{"compound": "Cs3Mg2Cl7", "space_group": "I4/mmm", "method": "r2SCAN+rVV10", "calculated density [g/cm3]": 3.37, "E_hull (compound itself excluded from the hull) [meV/atom]": 5, "cohesive energy [eV atom⁻¹]": 3.61}
{"compound": "AuCrS2", "space_group": "R-3m", "method": "r2SCAN", "calculated density [g/cm3]": 6.74, "E_hull (compound itself excluded from the hull) [meV/atom]": -62, "cohesive energy [eV atom⁻¹]": 3.96}
{"compound": "SrAl4", "space_group": "I4/mmm", "method": "r2SCAN", "planar-surface αs [%]": 40, "plasmonic figure of merit −ε′/ε″ at 555 nm": 0.00, "reflectance R at λ = 555 nm [%]": 58, "visible light transmission (VLT) at 10 nm film thickness [%]": 13, "polarization-dependent reflectance difference (555 nm) [points]": 2, "intermediate-to-maximum principal plasma frequency ratio": 1}
{"compound": "BiSCl", "space_group": "P3m1", "method": "r2SCAN+rVV10", "volume [Å³ per atom]": 28.1, "lab value": "BiSCl (Pnma): volume = 25.79 Å³/atom (diffraction)"}